{"formula": "CdTe", "case": "uniaxial strain ∥ [001]: +0.8%", "experiment": "unstrained CdTe (F-43m): volume = 34.01 Å³/atom (diffraction)", "xc": "MACE-MPA-0 (machine-learned potential)", "mean atomic volume [Å3/atom]": 36.9}